First-principles data

formula  space group  case  theory  remark  result  lab value
CuMnTe2  P-3m1, no. 164  -  RPBE  -  density of electronic states g(E) within roughly 0.2 eV on either side of the Fermi level 0.374 states/eV per atom; mean magnitude of the group velocity on the Fermi surface 5.655 10⁵ m/s; spin polarisation in the vicinity of the Fermi level 76.73 %; highest spin magnetic moment among all atomic sites 4.248 μB  -
WNbN2Cl2  Cm, no. 8  (100) plane strained biaxially by +2.4%  vdW-DF-C09  -  density of electronic states g(E) within roughly 0.2 eV on either side of the Fermi level 0.285 states/eV per atom; E_strain 19.62 meV/atom; average of the two in-plane principal stresses (tension taken as positive) 8.432 GPa  -
TaNbCo4  F-43m  -  DFT-PBE  -  density of electronic states g(E) within roughly 0.2 eV on either side of the Fermi level 1.537 states/eV per atom  -
Pd3Mg  Cmmm, no. 65  -3.6% strain applied along the [001] axis  DFT-PBE  doubtful: the average over energy may be far from the value at the Fermi level itself, and can even change the other way  density of electronic states g(E) within roughly 0.2 eV on either side of the Fermi level 0.738 states/eV per atom; mean magnitude of the group velocity on the Fermi surface 4.039 10⁵ m/s  -
lanthanum vanadite  R-3c, no. 167  fixed LaNiO3 cell  DFT-PBEsol  -  density of electronic states g(E) within roughly 0.2 eV on either side of the Fermi level 0.602 states/eV per atom; spin polarisation in the vicinity of the Fermi level 53.38 %; highest spin magnetic moment among all atomic sites 1.235 μB  unstrained LaVO3 (distorted perovskite, Pnma): ordered moment 1.3 μB (for V, neutron scattering)
SrCa3S  Pm-3m, no. 221  -  WC  doubtful  density of electronic states g(E) within roughly 0.2 eV on either side of the Fermi level 0.642 states/eV per atom  -
Al3Ca2As3  P4mm, no. 99  -  DFT (LDA)  -  density of electronic states g(E) within roughly 0.2 eV on either side of the Fermi level 0.243 states/eV per atom  -
Ni2Cu3Al5  P4/mmm  +3% shear strain between [001] and [100]  DFT (LDA)  -  density of electronic states g(E) within roughly 0.2 eV on either side of the Fermi level 0.211 states/eV per atom; E_strain 4.038 meV/atom; shear stress component 3.627 GPa  -
Pt3Ta  Pmmn, no. 59  under biaxial strain of -3% in the (001) plane, other dimensions fixed  DFT (r2SCAN)  -  density of electronic states g(E) within roughly 0.2 eV on either side of the Fermi level 0.499 states/eV per atom; E_strain 63.48 meV/atom; average of the two in-plane principal stresses (tension taken as positive) -23.51 GPa  -
TaVSe4  P-6m2, no. 187  under biaxial strain of -3% in the (0001) plane, other dimensions fixed  PBE+D3(BJ)  -  density of electronic states g(E) within roughly 0.2 eV on either side of the Fermi level 0.641 states/eV per atom; spin polarisation in the vicinity of the Fermi level -12.96 %; highest spin magnetic moment among all atomic sites 0.831 μB; E_strain 24.73 meV/atom; average of the two in-plane principal stresses (tension taken as positive) -6.671 GPa  -
Sn2GeSi7  R3m, no. 160  (0001) plane strained biaxially by -3%  DFT-PBEsol  -  density of electronic states g(E) within roughly 0.2 eV on either side of the Fermi level 0.129 states/eV per atom; E_strain 21.12 meV/atom; average of the two in-plane principal stresses (tension taken as positive) -4.793 GPa  -
MgCuSe2  R3m, no. 160  +2% strain applied along the [0001] axis  PBE+D3(BJ)  -  density of electronic states g(E) within roughly 0.2 eV on either side of the Fermi level 0.579 states/eV per atom; mean magnitude of the group velocity on the Fermi surface 3.504 10⁵ m/s  -
Hf2SSe2Te  Cm  -  PBE+D3(BJ)  doubtful  density of electronic states g(E) within roughly 0.2 eV on either side of the Fermi level 0.090 states/eV per atom  -
Ni2PtPdCo2  P3m1, no. 156  -1.6% strain applied along the [0001] axis  r2SCAN+rVV10  -  density of electronic states g(E) within roughly 0.2 eV on either side of the Fermi level 1.022 states/eV per atom; spin polarisation in the vicinity of the Fermi level -71.94 %; highest spin magnetic moment among all atomic sites 2.086 μB  -
NbRuBa2O6  P4/mmm, no. 123  (001) plane strained biaxially by +1%  DFT-PBE  -  density of electronic states g(E) within roughly 0.2 eV on either side of the Fermi level 0.263 states/eV per atom; spin polarisation in the vicinity of the Fermi level -44.39 %; highest spin magnetic moment among all atomic sites 0.993 μB; E_strain 2.633 meV/atom; average of the two in-plane principal stresses (tension taken as positive) 3.291 GPa  -
tantalum monocarbide  P3m1, no. 156  -  r2SCAN+rVV10  -  density of electronic states g(E) within roughly 0.2 eV on either side of the Fermi level 0.634 states/eV per atom  -
AlPtMo3Nb3  Pmm2, no. 25  -2% strain applied along the [100] axis  rSCAN  -  density of electronic states g(E) within roughly 0.2 eV on either side of the Fermi level 1.085 states/eV per atom  -
Mn3CaTe4  P-3m1, no. 164  -  DFT-PBE  not the ground state  density of electronic states g(E) within roughly 0.2 eV on either side of the Fermi level 0.517 states/eV per atom; spin polarisation in the vicinity of the Fermi level 43.51 %; highest spin magnetic moment among all atomic sites 3.927 μB  -
InAuGd  P-62m, no. 189  -  DFT-PBE  doubtful  density of electronic states g(E) within roughly 0.2 eV on either side of the Fermi level 0.507 states/eV per atom; spin polarisation in the vicinity of the Fermi level -25.13 %  -
iron ditelluride  P63/mmc, no. 194  -  DFT (r2SCAN)  -  density of electronic states g(E) within roughly 0.2 eV on either side of the Fermi level 0.413 states/eV per atom; spin polarisation in the vicinity of the Fermi level 27.64 %; highest spin magnetic moment among all atomic sites 2.481 μB  -
TiSSe  P-3m1, no. 164  +1% strain applied along the [1-100] axis  PBE+D3(BJ)  -  density of electronic states g(E) within roughly 0.2 eV on either side of the Fermi level 0.276 states/eV per atom; E_strain 0.598 meV/atom; σ (uniaxial, tension positive) 1.221 GPa  -
NbVSi2  Pmmm, no. 47  -  DFT-PBEsol  -  density of electronic states g(E) within roughly 0.2 eV on either side of the Fermi level 0.644 states/eV per atom; mean magnitude of the group velocity on the Fermi surface 4.922 10⁵ m/s  -
AuSb4  C2/c, no. 15  -  DFT (r2SCAN)  -  density of electronic states g(E) within roughly 0.2 eV on either side of the Fermi level 0.461 states/eV per atom  -
VSeTe  -  2D slab  DFT (LDA)  doubtful  density of electronic states g(E) within roughly 0.2 eV on either side of the Fermi level 0.674 states/eV per atom; spin polarisation in the vicinity of the Fermi level -1.15 %  -